Calculated properties

[DFT-r2SCAN] monoclinic CSi7 [No. 6]: theoretical density = 2.499 g/cm^3, mean NN distance = 2.137 Å, lattice parameter along the a axis = 6.038 Å, length of lattice vector b = 3.623 Å, lattice constant c = 6.336 Å, conventional-cell β = 90.40 deg
[DFT-r2SCAN] AgGaS2 [C2/m]: average high-frequency dielectric constant = 7.360, static refractive index n(0) averaged over directions = 2.713; vs measured: AgGaS2 (chalcopyrite, I-42d): electronic permittivity 5.7, refractive index 2.32
[DFT (LDA)] titanium(III) nitride, +1.2% biaxial strain in the (111) plane: average volume per atom = 9.3 Å³ per atom; vs measured: unstrained TiN (Fm-3m): volume 9.51 Å³/atom (diffraction)
[r2SCAN+rVV10] Rh4S3OCl4 [P3m1]: calculated direct gap E_g,dir = 1.403 eV